| Compound | Space group | System | experiment | Theory | Atomic volume [A^3/atom] |
|---|---|---|---|---|---|
| Ag3B | P6_322 | - | - | r2SCAN meta-GGA | 15 |
| CuLaMgP2 | P3m1 | biaxially strained by -1.6% in the (11-20) plane | - | OFR2 | 20 |
| Ag4PdRh | Pmmm | - | - | r2SCAN meta-GGA | 16 |
| AsGaIn3P3 | Cm | biaxially strained by -2.4% in the (001) plane | - | HSE06 hybrid DFT | 24 |
| AgGaSr2 | P4/mmm | - | - | r2SCAN meta-GGA | 29 |
| ZnLaPtAu | R3m | - | - | revTPSS | 21 |
| B4Ca2Co4NO | Cmmm | uniaxial [100] strain of +1.2% | - | r2SCAN meta-GGA | 10 |
| Fr2Ga2OP2 | C2/m | - | - | GGA-PBEsol | 25 |
| Ga7As4Sb3 | R3m | at 4 GPa | - | HISS | 24 |
| Be2Hg4Se5Te | Cm | biaxially strained by -1.5% in the (001) plane | - | HSE06 hybrid DFT | 25 |
| Ba2Sr4ZrO8 | I4/mmm | - | - | rigid-ion Morse (force field) | 19 |
| Au3CsS2 | P-3m1 | - | volume 28.11 Å³/atom (diffraction) | SevenNet-0 (machine-learned potential) | 33 |
| TaP | I41md | - | - | r2SCAN meta-GGA | 16 |
| CaCrMnP2 | I-4m2 | biaxially strained by -3% in the (100) plane | - | GGA-PBEsol | 14 |
| Cd2HgSeTe2 | C2 | - | - | GGA-PBEsol | 28 |
| KZnAuSe2 | Cmme | - | - | r2SCAN meta-GGA | 27 |
| MgN2Ti | Pmmn | - | - | PET-OMAD-S (machine-learned potential) | 12 |
| CdPb3SSe3 | Cm | - | - | HSE06 hybrid DFT | 27 |
| SrTe | P63/mmc | at 4.5 GPa | - | r2SCAN meta-GGA | 34 |
| MoNb7Ti4 | I4/mmm | - | - | SevenNet-l3i5 (machine-learned potential) | 18 |
| AgHfZn4 | P6/mmm | - | - | r2SCAN+D3(BJ)-ATM | 16 |
| zinc-blende gallium arsenide | F-43m | - | volume 22.59 Å³/atom (diffraction) | PET-OMat-S (machine-learned potential) | 24 |
| CsNaLiSb | R3m | - | - | DFT-LDA | 35 |
| LaRu2ScSn2 | P4mm | - | - | DFT-LDA | 22 |